Simulation summary

compound, space group, system, expt., theory, remark, ω_max(Γ) [cm⁻¹]
B-type Sc2O3, C2/m, -1.5% uniaxial strain along [001], "unstrained Sc2O3 (Ia-3): highest zone-centre phonon = 669 cm⁻¹ (powder, Raman)", DFT-PBEsol, without LO-TO splitting, 684
monoclinic Al2Cs2P2S, "C2/m, no. 12", -2% biaxial strain parallel to (001), -, PET-OMat-S (machine-learned potential), without LO-TO splitting, 443
monoclinic MgAu2SiO4, "C2/m, no. 12", -, -, MACE-MPA-0+D3(BJ) (machine-learned potential), without LO-TO splitting, 650
orthorhombic HfTaNi4Si4 (hafnium tantalum nickel silicide), "Cmmm, no. 65", under 15 GPa pressure, -, DFT-r2SCAN, without LO-TO splitting, 605
hexagonal MoVS4 (molybdenum vanadium sulfide), "P-6m2, no. 187", -, -, rVV10, without LO-TO splitting, 437
tetragonal MnGaGe (manganese gallium germanide), "P4/nmm, no. 129", uniaxially strained by -2.4% along [100], -, DFT-r2SCAN, without LO-TO splitting, 265
cubic Au3In intermetallic, "Pm-3m, no. 221", -, -, DFT-HSE06, without LO-TO splitting, 132
rhombohedral InCdPSe, "R3m, no. 160", -, -, DFT (LDA), without LO-TO splitting, 312
tetragonal MgCdHg2Se4 (magnesium cadmium mercury selenide), "I-42m, no. 121", -, -, DFT-HSE06, without LO-TO splitting, 270
orthorhombic Ti2VMoN2 (titanium vanadium molybdenum nitride), "Imm2, no. 44", -, -, DFT-PBEsol, without LO-TO splitting, 682
rhombohedral Na2PdO2 (sodium palladium oxide), "R-3m, no. 166", -, -, SevenNet-0 (machine-learned potential), doubtful: it relaxed to a cell whose proportions differ from the given one's by over 8%; without LO-TO splitting, 259
stannite SnHgCu2Te4, -, +1.5% biaxial strain parallel to (001), -, PET-MAD-S 1.6 (machine-learned potential), without LO-TO splitting, 180